Within HSE06, Ag3PS4 (space group I-42m, tetragonal) is found to have a V/N of 22 Å³/atom. In the lab, Ag3PS4 (Pmn21) shows a volume of 21.32 Å³/atom (diffraction).
Tl2InBi3 (space group P4/mmm, tetragonal) was studied in LDA, where its density of electronic states g(E) within roughly 0.2 eV on either side of the Fermi level equals 0.481 states/eV per atom.
TiMn (space group P4/nmm, tetragonal) was studied in BEEF-vdW (remark: doubtful: it relaxed to a cell whose proportions differ from the given one's by over 8%), where its elastic tensor component C13 equals 146.1 GPa, its elastic tensor component C33 equals 159.3 GPa, its elastic tensor component C44 equals 65.81 GPa, its VRH Poisson's ratio equals 0.358, its v_L (polycrystal) equals 6.061 km s⁻¹ and its aggregate shear-wave velocity V_S equals 2.854 km s⁻¹.
Within PBEsol+D3, RbIBr2 (space group R-3m, rhombohedral) is found to have a m_e* of 1.03 mₑ.
Within rVV10, NiPt5Zn4 (space group P4/mmm) is found to have a formation enthalpy of -0.4 eV/atom.
Rb2AgBiF6 (space group Fm-3m, cubic) was studied in HSE06+BSE, where its lowest direct exciton binding energy equals 2.407 eV, its lowest optically allowed excitonic transition energy equals 3.870 eV and its strong optical absorption onset E_onset at 10 μm⁻¹ equals 3.690 eV.
Within PET-OMAD-S (machine-learned potential), BaMg2Si2O7 (space group C2/c, monoclinic) (+2% strain along [100], no Poisson relaxation) is found to have an E_strain of 1.357 meV atom⁻¹ and a uniaxial stress (tension positive) of 1.561 GPa.
AsSe (space group P21/c, monoclinic) (ε_[010] = +1%, uniaxial) was studied in r2SCAN+D3(BJ), where its m_e* equals 0.60 mₑ.
Within DSH, KSiO2H (space group Cmcm, orthorhombic) (in the unit cell of KCO2H) is found to have a calculated VBM–CBM gap of 5.1 eV.
Within PET-OMAD-S (machine-learned potential), Ba2Na3Se2Te2 (space group I4/mmm, tetragonal) is found to have an elastic tensor component C11 of 52.78 GPa, an elastic tensor component C12 of -5.82 GPa, an elastic tensor component C13 of 14.46 GPa, an elastic tensor component C33 of 27.32 GPa and an elastic tensor component C44 of -14.01 GPa.
Within SevenNet-0 (machine-learned potential), Ni4B (space group R-3m, rhombohedral) is found to have a formation enthalpy of -0.1 eV/atom.
TaVSi6C8 (space group Pm, monoclinic) (+3% strain along [100], no Poisson relaxation) was studied in LAK, where its density of electronic states g(E) within roughly 0.4 eV on either side of the Fermi level equals 0.148 states/eV per atom, its spin polarization near E_F equals 39.99 % and its highest spin magnetic moment among all atomic sites equals 1.293 μB.
Within PET-OMat-S (machine-learned potential), ZrWTi2Si4 (space group Pmmm, orthorhombic) is found to have a V/N of 16 Å³/atom.
MnAl2TiO6 (space group R3, rhombohedral) was studied in PBEsol (remark: not the ground state), where its lowest optical-branch frequency at the BZ center (negative for an imaginary mode) equals 164.7 1/cm.
In3Ga3NP4As (space group P1, triclinic) (biaxially strained by -1.5% in the (010) plane) was studied in r²SCAN, where its V/N equals 21 Å³/atom.
Co4PtFe (space group Pmm2, orthorhombic) was studied in SevenNet-0 (machine-learned potential), where its lowest optical-branch frequency at the BZ center (negative for an imaginary mode) equals 75.83 1/cm.
BaCa2Cu2Si2 (space group R-3m, rhombohedral) was studied in r²SCAN, where its formation enthalpy equals -0.4 eV/atom.
V2Re2Mo3 (space group C2/m, monoclinic) was studied in PBEsol+SOC, where its density of electronic states g(E) within roughly 0.2 eV on either side of the Fermi level equals 0.649 states/eV per atom.
Pd (biaxially strained by +1.5% in the (111) plane) was studied in PBEsol, where its calculated VBM–CBM gap equals 0.0 eV. Experimentally, unstrained Pd (Fm-3m) has a band gap of 0 eV (a metal, no gap).
Within PBEsol+SOC, HfVSe2Te2 (space group P-3m1, trigonal) is found to have a highest spin magnetic moment among all atomic sites of 1.408 μB and a maximum absolute m_orb over all atomic sites of 0.032 μB.
Hf11Ru (space group Immm, orthorhombic) (biaxially strained by -3.6% in the (010) plane) was studied in rMS-RPBEl, where its density of electronic states g(E) within roughly 0.4 eV on either side of the Fermi level equals 1.070 states/eV per atom.
Within r2SCAN+rVV10, SnHfReS6 (space group P3m1, trigonal) is found to have a formation enthalpy of -0.9 eV/atom.
Within r²SCAN, Cs2PbCrCl6 (space group Fm-3m, cubic) (magnetic ordering: ferromagnetic) is found to have a formation enthalpy of -1.8 eV/atom.
Pt5CuAl4 (space group P4/mmm, tetragonal) was studied in LDA, where its density of electronic states g(E) within roughly 0.2 eV on either side of the Fermi level equals 0.282 states/eV per atom.
Na3Mn2BiO6 (space group C2, monoclinic) (biaxially strained by +0.75% in the (001) plane) was studied in PBEsol (remark: doubtful), where its directional harmonic mean hole mass ⟨1/m_h*⟩⁻¹ equals 1.801 mₑ.
Mg2GaSbN4 (space group Pmc21, orthorhombic) was studied in PBEsol, where its total energy with respect to the Pmn21-ordered phase equals 54.62 meV atom⁻¹.
Within r²SCAN, RbUO3Cl (space group P21/m, monoclinic) (+3% strain along [100], no Poisson relaxation) is found to have a lowest optical-branch frequency at the BZ center (negative for an imaginary mode) of 36.73 1/cm, an average high-frequency dielectric constant of 3.249 and a zero-frequency electronic refractive index (directional average) of 1.803.
RuPt4NiSi4 (space group Amm2, orthorhombic) (ε_[100] = +0.5%, uniaxial) was studied in r²SCAN, where its V/N equals 14 Å³/atom.
TiNiO3 (space group R3c, rhombohedral) was studied in HSE06 (remark: not the ground state), where its calculated VBM–CBM gap equals 3.7 eV.
Ca2Co2Cu (space group Immm, orthorhombic) (ferromagnetic alignment) was studied in HSE12s (remark: doubtful: the run may have ended in a false, metastable or unconverged electronic or spin state), where its density of electronic states g(E) within roughly 0.4 eV on either side of the Fermi level equals 0.444 states/eV per atom, its spin polarization near E_F equals -30.76 % and its highest spin magnetic moment among all atomic sites equals 1.895 μB.
NbNiMo4 (space group Cmmm, orthorhombic) was studied in SevenNet-0 (machine-learned potential), where its V/N equals 16 Å³/atom.
Y2Cd3Si2 (space group C2/m, monoclinic) was studied in PBEsol, where its bulk elastic modulus equals 81 GPa.